{"compound": "Zn3NiBr8", "system": "two-dimensional structure", "method": "DFT (PBEsol)", "maximum local spin moment [μB]": 1.348}
{"compound": "GdCuPb", "space_group": "P6_3/mmc", "method": "DFT (PBE)", "maximum local spin moment [μB]": 6.797}
{"compound": "LiCaCrF6", "space_group": "P-31c", "system": "spins alternating (0001) planes", "method": "DFT (PBEsol)", "maximum local spin moment [μB]": 2.796, "energy referenced to the state obtained from a ferromagnetic (FM) initial guess [meV per Cr atom]": 0.08}
{"compound": "ordered Na0.25Li0.75FeO2", "space_group": "P-1", "method": "r2SCAN meta-GGA", "maximum local spin moment [μB]": 4.090}
{"compound": "Ba2SnRuO6", "space_group": "C2/m", "method": "DFT (PBE)", "maximum local spin moment [μB]": 1.374}
{"compound": "Be3CoO4", "space_group": "I-42m", "method": "HSE06 hybrid DFT", "maximum local spin moment [μB]": 2.431}
{"compound": "Mn2SO4F2", "space_group": "C2/c", "method": "PBE+U", "maximum local spin moment [μB]": 4.680}
{"compound": "Rb2Cr4O9", "space_group": "P42/m", "method": "PBE+U", "maximum local spin moment [μB]": 2.120}
{"compound": "LaCrTeO6", "space_group": "P-31c", "method": "DFT (PBEsol)", "maximum local spin moment [μB]": 2.688}
{"compound": "CeVO4", "space_group": "I4_1/amd", "method": "HSE06 hybrid DFT", "maximum local spin moment [μB]": 0.948}
{"compound": "β-Mn2V2O7", "space_group": "C2/m", "system": "+3% biaxial strain in the (100) plane", "method": "r2SCAN meta-GGA", "maximum local spin moment [μB]": 4.387, "strain energy per atom [meV/atom]": 11.12, "mean in-plane stress σ_∥ (positive = tensile) [GPa]": 4.877, "experimental value": "unstrained Mn2V2O7 (alpha, triclinic, P-1): ordered moment = 5.19 μB (single crystal, for Mn, 4 K, single-crystal neutron diffraction refinement)"}
{"compound": "AlFe3O6", "space_group": "R3", "method": "HSE06 hybrid DFT", "maximum local spin moment [μB]": 4.162}
{"compound": "MnS", "space_group": "P63/mmc", "system": "-2.4% uniaxial strain along [11-20], other dimensions held", "method": "SCAN", "maximum local spin moment [μB]": 4.188, "experimental value": "unstrained MnS (α, Fm-3m): ordered moment = 5 μB (for Mn, low temperature, neutron diffraction)"}
{"compound": "HfVO4", "space_group": "P-4m2", "method": "WC", "maximum local spin moment [μB]": 1.017}
{"compound": "ordered Sr0.5Ca0.5VO3", "space_group": "Cmcm", "method": "r2SCAN meta-GGA", "maximum local spin moment [μB]": 1.060}
{"compound": "FeZnTe2", "space_group": "P-4m2", "method": "r2SCAN meta-GGA", "maximum local spin moment [μB]": 3.137}
{"compound": "NiO", "space_group": "R-3m", "method": "r2SCAN meta-GGA", "maximum local spin moment [μB]": 1.543, "experimental value": "ordered moment = 1.94 μB (for Ni, 2 K, neutron powder diffraction)"}
{"compound": "GdMoC3", "space_group": "Pmmn", "method": "PBE+U", "maximum local spin moment [μB]": 6.880}
{"compound": "MnSe", "space_group": "P63/mmc", "method": "DFT (PBEsol)", "maximum local spin moment [μB]": 3.744}
{"compound": "CdMnS2", "space_group": "Cm", "method": "r2SCAN meta-GGA", "maximum local spin moment [μB]": 4.357}
{"compound": "Mn3Ge5As6", "space_group": "I-4", "method": "DFT (PBE)", "maximum local spin moment [μB]": 3.170}
{"compound": "MnCr2S4", "space_group": "C2/m", "system": "+1.2% uniaxial strain along [010]", "method": "PW91+U", "maximum local spin moment [μB]": 4.349, "experimental value": "unstrained MnCr2S4 (Fd-3m): ordered moment = 4.7 μB (powder, for Mn, 4.2 K, neutron diffraction)"}
{"compound": "Gd4PtPb", "space_group": "F-43m", "method": "PBE+U", "maximum local spin moment [μB]": 7.100}
{"compound": "NdLaBr4", "system": "two-dimensional structure, +6% biaxial strain in its plane", "method": "HSE06 hybrid DFT", "maximum local spin moment [μB]": 3.641}
{"compound": "MnTe", "space_group": "P63/mmc", "system": "+2% uniaxial strain along [11-20], other dimensions held", "method": "HSEsol", "remark": "not the ground state", "maximum local spin moment [μB]": 4.282, "experimental value": "MnTe (P63/mmc): ordered moment = 4.62 μB (for Mn, at 2 K, by neutron diffraction, on a single crystal)"}
{"compound": "RbLiMn3O6", "space_group": "C2", "method": "DFT (PBEsol)", "maximum local spin moment [μB]": 3.549}
{"compound": "Cr3CoS4Br4", "system": "two-dimensional structure", "method": "r2SCAN meta-GGA", "maximum local spin moment [μB]": 2.771}
{"compound": "TiCrPt4", "space_group": "P6_3/mmc", "method": "DFT (PBE)", "maximum local spin moment [μB]": 3.570}
{"compound": "Sr2CrTeO6", "space_group": "P-1", "method": "PBE+U", "maximum local spin moment [μB]": 3.630}
{"compound": "CoCO3", "space_group": "R-3c", "system": "+3% uniaxial strain along [0001]", "method": "r2SCAN meta-GGA", "maximum local spin moment [μB]": 2.591, "strain energy per atom [meV/atom]": 3.167, "longitudinal stress in uniaxial tension (+) or compression (−) [GPa]": 3.649}
{"compound": "Rb3VF7", "space_group": "P4/mbm", "method": "r2SCAN meta-GGA", "maximum local spin moment [μB]": 0.960}
{"compound": "LaBiFe2O6", "space_group": "R3", "system": "+2% biaxial strain in the (0001) plane", "method": "DFT (PBE)", "maximum local spin moment [μB]": 3.719, "strain energy per atom [meV/atom]": 8.641, "mean in-plane stress σ_∥ (positive = tensile) [GPa]": 5.642}